Calculated properties

Fe3Zn in R-3m by MACE-MPA-0 (machine-learned potential) → V/N 12.2 Å3/atom
PbSnTe₂ in P4/mmm by SG4 → V/N 31.8 Å3/atom
zincblende indium mononitride, +2% uniaxial deformation along [110] by SOGGA11 → V/N 15.8 Å3/atom; vs observed: unstrained InN (P63mc): volume 15.39 Å³/atom (diffraction)
N₃Ti₂Y in I4/mmm, at 3 gigapascals by r2SCAN → V/N 11.1 Å3/atom
Au₂Cu₉Pd in P3̄m1 by optPBE-vdW → V/N 13.5 Å3/atom
FeGeRuTi in F4̄3m by PBEsol → V/N 12.7 Å3/atom
NiRh₅ in P4/mmm by MACE-MPA-0 (machine-learned potential) → V/N 13.7 Å3/atom
LaPtZn in P6̄m2 by PET-OMat-S (machine-learned potential) → V/N 22.7 Å3/atom
Hf2AlN in R-3m by HSE06 → V/N 15.7 Å3/atom
AsNi₄PSi₂Y₂ in Amm2 by PET-OMat-S (machine-learned potential) → V/N 15.0 Å3/atom
Rh2O3(II)-type gallia, -2% uniaxial deformation along [001] by r2SCAN → V/N 9.3 Å3/atom; vs observed: unstrained Ga2O3 (C2/m): volume 10.44 Å³/atom (273 K, diffraction)
CaCd₂Cs₂Se₄ in C2/m by r2SCAN → V/N 32.5 Å3/atom